DFT results

compound, symmetry, experiment, theory, remark, total magnetic moment per atom [μB/atom]
Lu2PtH2Se, "P-6m2, no. 187", -, r²SCAN+D3, -, 0.00
HfTi2Sb, "Cmcm, no. 63", -, r2SCAN meta-GGA, -, 0.00
PtO2, "Pbcn, no. 60", -, r2SCAN meta-GGA, -, 0.00
CaAuZn2P2, "P63/mmc, no. 194", -, DFT (PBEsol), -, 0.00
Li2InSn, Fm-3m, -, r2SCAN meta-GGA, -, 0.00
LiZnNb3O9, "P3c1, no. 158", -, r2SCAN meta-GGA, -, 0.00
1T'''-MoS2, -, -, r²SCAN+D4, -, 0.00
FrLaO2, R-3m, -, r2SCAN meta-GGA, -, 0.00
Tl2AgCuI4, "I-42m, no. 121", -, r2SCAN meta-GGA, -, 0.00
AuIrTe4, "P2/m, no. 10", -, r²SCAN+D4, -, 0.00
spinel ZnAl2S4, -, -, HSE06 hybrid DFT, -, 0.00
RbPtTl, "P21/m, no. 11", -, r2SCAN meta-GGA, -, 0.00
PaP2S6, "R-3, no. 148", -, r2SCAN meta-GGA, the magnetic order is undecided, 0.11
FeO, "C2/c, no. 15", -, r²SCAN+U, -, 0.00
GeSiO4, "P-421m, no. 113", -, r2SCAN meta-GGA, -, 0.00
Ca2CoRhH6, "Fm-3m, no. 225", -, DFT (PBEsol), -, 0.00
BaSn2S2, "P-3m1, no. 164", -, r2SCAN meta-GGA, -, 0.00
LiPtGa2, "Fm-3m, no. 225", -, r2SCAN meta-GGA, -, 0.00
Al3PS3, Pmm2, -, HSE06 hybrid DFT, -, 0.00
Zr3CdN, Pm-3m, -, r2SCAN meta-GGA, -, 0.00
Li2ZnMo2N4, "P31m, no. 157", -, r2SCAN meta-GGA, -, 0.00
post-perovskite CaIrO3, -, "saturation moment per atom = 0.008 μB (polycrystal, 5 K, SQUID magnetometry)", r²SCAN+rVV10, the magnetic order is undecided, 0.00
CsUO3Cl, P21/m, -, r²SCAN+rVV10, -, 0.00
KLiO, "Cmce, no. 64", -, HSE06 hybrid DFT, -, 0.00
NaInSeS, "R3m, no. 160", -, HSE06 hybrid DFT, -, 0.00
TiMo, Fd-3m, -, r2SCAN meta-GGA, -, 0.51
GaWN3, "Cc, no. 9", -, r2SCAN meta-GGA, -, 0.00
Zr2I3Cl, "Pmn21, no. 31", -, r²SCAN+rVV10, -, 0.00
Li2Ti3(N3)N4, R-3m, -, r²SCAN+D4, -, 0.00
Na3LuF6, "Cm, no. 8", -, r²SCAN+rVV10, -, 0.00
Cs2CaSnH6, "Amm2, no. 38", -, r2SCAN meta-GGA, -, 0.00
CaCu4Al, "Cmmm, no. 65", -, BEEF-vdW, -, 0.00